DFT results

crystal  symmetry  experiment  functional  remark  formation energy [eV/atom]
Hf3Ti2In3  Immm  -  LDA  doubtful: it includes the strain energy of another functional's geometry  -0.19
Rh2CuAl4  R-3m, no. 166  -  PBEsol  -  -0.70
C3H5NS2  P-1  -  HSE06+D3(BJ)  doubtful: it includes the strain energy of another functional's geometry  -0.14
Ti3Ag3Pt2  R-3m, no. 166  -  PBEsol  -  -0.22
ordered Ge0.5Sn0.5S0.25Te0.75  P4mm, no. 99  -  r2SCAN  -  -0.14
HfWVTe6  P3m1, no. 156  -  LDA  doubtful: it includes the strain energy of another functional's geometry  -0.29
Sn5S6  R-3m, no. 166  -  SCAN+rVV10  doubtful: it includes the strain energy of another functional's geometry  -0.41
MnRh2S4  Fd-3m, no. 227  -  PET-OMat-S (machine-learned potential)  -  -0.53
LuTe  P63/mmc  -  MACE-MPA-0 (machine-learned potential)  -  -1.14
L12 FePd3  -  formation enthalpy = -63.99 kJ/mol (high-temperature direct synthesis calorimetry)  RPA@PBEsol  doubtful: it includes the strain energy of another functional's geometry  -0.21
BaCa2NP  P4/mmm, no. 123  -  HSE06  -  -0.87
Sn2NbVO8F2  Cm  -  r2SCAN  -  -2.39
Mg4Sn3Se5Te2  R3m, no. 160  -  SevenNet-l3i5 (machine-learned potential)  -  -0.75
NbCo2Si  Fm-3m  -  r2SCAN  -  -0.39
MnFe3Co2  Pm, no. 6  -  r2SCAN  -  -0.08
Pt2AgCu3Al2  R3m, no. 160  -  r2SCAN  -  -0.42
Al2Si2S5O  Cm, no. 8  -  HSE06  -  -1.12
RhCu3Ag2  Amm2  -  HSE06  -  0.11
K5HF4  R-3m  -  r2SCAN  -  -2.41
MgPb3Sn2Te6  P3m1, no. 156  -  PET-OMat-S (machine-learned potential)  -  -0.43
Ti3Fe4  I4/mmm  -  PBEsol  doubtful  -0.14
AuInSn  R3m, no. 160  -  MS-PBEl  -  -0.08
TiCoGeSi  Pmn21, no. 31  -  RPA@r2SCAN  -  -0.31
SrRh2Ga2  Fddd, no. 70  -  mBEEF  doubtful: it includes the strain energy of another functional's geometry  -0.82
Sn2Pb6Se6TeS  Imm2  -  r2SCAN  -  -0.58
SrNb2O6  P-31m, no. 162  -  LDA  doubtful: it includes the strain energy of another functional's geometry  -3.19
HfMo2Se8  P-3m1  -  rev-vdW-DF2  -  -0.22
Ba2CaS3  P-3m1, no. 164  -  r2SCAN+D3(BJ)  doubtful: it includes the strain energy of another functional's geometry  -2.47
Li2HgSiS3Se  Cc, no. 9  -  HSE06  -  -0.91
ordered TiBr2.5Cl0.5  Amm2, no. 38  -  r2SCAN+D3(BJ)  -  -1.69
ordered Al0.5In0.5TaO4  Cm, no. 8  -  PBEsol  -  -2.67
YRuZn4  F-43m, no. 216  -  rev-vdW-DF2  doubtful: it includes the strain energy of another functional's geometry  -0.29